Simulation summary

Calculations on PdCl2 (C2/m) with HSE06+D3 yield a calculated smallest direct band-gap energy Eg,dir of 2.91 eV, a ρ of 4.23 g/cm3 and a ΔE vs. competing phases of 25 meV/atom. Experiment gives PdCl2 (orthorhombic, Pnnm) a density of 4 g/cm³ (291 K).
With r2SCAN meta-GGA, we obtain for Co4Cr16O39 (Pmm2) (remark: the magnetic order is undecided) a maximum atomic magnetic moment μ_max of 1.89 Bohr magnetons, a magnetization of 0.54 T, a magnitude of the spin polarization at the Fermi level of 100 % and an energy change from FM to the most stable non-FM ordering of -22 meV per magnetic atom.
With r2SCAN meta-GGA, we obtain for Mn2NiCuAs2 (P-62m) a net spin moment of 0.00 μ_B/atom.
Calculations on LiAlF4 (F-43m) with HSE06 hybrid DFT yield a calculated E_gap of 9.26 eV.
Calculations on Ba5Pb3 (I4/mcm) with r²SCAN+rVV10 yield an E_f of -0.73 eV/atom.
Calculations on La2PtSe4 (I-42d) with GGA-PBEsol yield a calculated smallest direct band-gap energy Eg,dir of 0.30 eV.
Calculations on elpasolite Rb2KScF6 (Fm-3m) with r2SCAN meta-GGA yield an E_f of -3.56 eV/atom.
With r²SCAN+rVV10, we obtain for K2Tl3Mo2I11 (C2/m) an E_f of -0.71 eV/atom.
With PBEsol against the same mixture, we obtain for Ba2BiTaO6 (R-3) (compare: mixture) a ΔE vs. competing-phase mixture (PBEsol) of -1 meV/atom.
Calculations on CsTaF6 (Fm-3m) with r2SCAN meta-GGA yield a cell volume per atom of 29.9 Å³/atom.
With r2SCAN meta-GGA, we obtain for LuB2C (P4/mbm) a net spin moment of 0.00 μ_B/atom.
Calculations on Tl2LaLuO4 (P2/m) with r²SCAN+rVV10 yield a calculated E_gap of 1.61 eV.
With HSEsol, we obtain for MgBeTe2 (I-42d) a calculated smallest direct band-gap energy Eg,dir of 2.71 eV, a ρ of 4.44 g/cm3 and a ΔE vs. competing phases of 37 meV/atom.
With r2SCAN meta-GGA, we obtain for Sc4Fe2AlSi3 (P-1) a cell volume per atom of 17.0 Å³/atom.
With r2SCAN meta-GGA, we obtain for NbIrAl (Cmcm) a ρ of 11.21 g/cm3, a ΔE vs. competing phases of 87 meV/atom, an atomization energy per atom of 6.40 eV/atom and an electronic density of states at the Fermi level N(EF) of 0.71 per eV per atom.
Calculations on SiAs2 (P3) with r²SCAN+rVV10 yield an E_f of 0.01 eV/atom. When SiAs2 (Pbam) is measured, the formation enthalpy is -11.1 kJ/mol (298 K, direct synthesis drop calorimetry).